- AsCd2Cl (space group R3m, No. 160), S_As defect, +2.4% biaxial strain in the (0001) plane (indexed on the ordered cell), 12.5% S doping: GGA-PBEsol theoretical gap between filled and empty levels 0.000 eV
- CSSiZn (space group R3m, No. 160): PBE+D3(BJ) formation energy 0.26 eV per atom
- orthorhombic barium dihydride, (010) surface, 4.1-Å-thick slab: GGA-PBE electron affinity 1.42 eV
- CdNiSe2 (space group R3m), (11-20) surface, 4.1 Å film: GGA-PBEsol work function 5.20 eV
- 3R-niobium(IV) selenide: DFT-LDA (remark: doubtful: it includes the strain energy of another functional's geometry) formation energy -0.91 eV per atom
- NbO8TaY2 (space group P1, No. 1): GGA-PBEsol volume 11.7 Å³ per atom
- NiGa2S4, sheet: r2SCAN meta-GGA electron affinity 3.71 eV
- orthorhombic NiGe (space group Pnma), (001) surface, 11.5 Å film: BLYP theoretical band gap 0.00 eV
- chalcopyrite CuGaS2 (space group I-42d), (110) surface, 9.4 Å film: r2SCAN meta-GGA ionization potential 5.50 eV
- sodium bismuth disulfide (NaBiS2) (space group R-3m, No. 166), (11-20) surface, 8.0-Å-thick slab: PBE+D3(BJ) (remark: doubtful: it includes the strain energy of another functional's geometry) surface energy 0.63 J/m²
- BaPbH6 (space group R-3m): GGA-PBEsol (remark: doubtful) density of states within about 0.2 eV of the Fermi level 0.034 states/eV per atom
- fcc cobalt metal: EAM (force field) longitudinal speed of sound in a polycrystal 5.406 km/s, transverse speed of sound in a polycrystal 2.615 km/s, elastic Debye temperature 391.5 K [observed: Debye temperature 410 K (cubic); Co (P63/mmc): transverse speed of sound 3000 m/s; Co (hcp, P63/mmc): longitudinal speed of sound 5730 m/s (293 K)]
- silver cobaltite (AgCoO2) (space group R-3m, No. 166), (11-20) surface, 7.1-Å-thick slab: r2SCAN meta-GGA surface energy 1.70 J/m²
- α-divanadium pentoxide (space group Pmmn, No. 59), (010) surface, 11.5-Å-thick slab: HSE06 hybrid DFT ionization potential 7.63 eV
- MoSSe (space group P-3m1, No. 164), atomically thin sheet, number of layers: 1: rVV10 (remark: doubtful) ionization potential 5.38 eV
- CuMg2O4Zn (space group Pm, No. 6): MACE-MPA-0 (machine-learned potential) shear modulus (Hill average) 28.52 GPa, Young's modulus (Hill average) 78.46 GPa, highest zone-centre vibration of the computed cell 537.1 cm⁻¹
- MoSeTe, Te_Se⁰ defect (site 1 of 2) in a sheet, 36-atom supercell: optB88-vdW (remark: doubtful) ionization potential 5.04 eV
- As4In5Sb (space group Cm, No. 8), O_i⁰ defect, 30-atom supercell: r2SCAN+D3(BJ) theoretical gap between filled and empty levels 0.000 eV
- Ni3Al4 (space group C2/m), (001) surface, 4.5 Å film: vdW-DF-cx work function 4.23 eV
- EuRh2As2 (space group I4/mmm): GGA-PBEsol volume 17.9 Å³ per atom
- Mo2N6WZr3 (space group R3, No. 146), Hf_Zr defect (site 2 of 3), with 16.7% hafnium: GGA-PBEsol lattice constant a 5.095 Å, lattice constant c 17.37 Å, mean distance from the doped site to its 6 nearest neighbours 2.253 Å, change in volume per atom -0.247 %
- C3Hf3NTi (space group R3m, No. 160): GGA-PBE density of states within about 0.4 eV of the Fermi level 0.153 states/eV per atom
- Br3Cs2I3Sn (space group Fmm2, No. 42), S_Br defect (site 2 of 2), 1 in every 12 substituted: GGA-PBE mean distance from the doped site to its nearest neighbour 2.477 Å, change in volume per atom 1.541 %
- orthorhombic tritantalum pentanitride: GGA-PBEsol volume 12.7 Å³ per atom [observed: volume 12.73 Å³/atom (diffraction)]
- Ag5O6Pb2 (space group P-31m, No. 162), In_Pb defect, 1 in every 4 substituted: GGA-PBEsol density of states within about 0.4 eV of the Fermi level 0.078 states/eV per atom
- GeO6Te2 (space group P21/c, No. 14), (010) surface, 13.8-Å-thick slab: GGA-PBEsol ionization potential 6.78 eV
- BiSeTeTl (space group R3m, No. 160), (11-20) surface, 4.4-Å-thick slab: DFT-LDA electron affinity 3.84 eV
- Mo2TaW2 (space group I4/mmm, No. 139): SevenNet-0 (machine-learned potential) elastic constant C44 16.33 GPa
- palladous bromide (PdBr2) (space group R-3m, No. 166): rev-vdW-DF2 theoretical band gap 0.00 eV
- Co4SiGe3 (space group Im-3m): PET-OMat-S (machine-learned potential) shear modulus (Hill average) 24.50 GPa, Young's modulus (Hill average) 69.91 GPa, highest zone-centre vibration of the computed cell 242.2 cm⁻¹, energy of mixing from CoSi and CoGe in the Pm-3m structure 27.17 meV/atom
- Cd4SSeTe2 (space group P-42m, No. 111): GGA-PBE mean electron effective mass 0.05 electron masses
- zinc-blende tin monocarbide, (110) surface, H-terminated 10.7 Å slab: GGA-PBEsol ionization potential 4.47 eV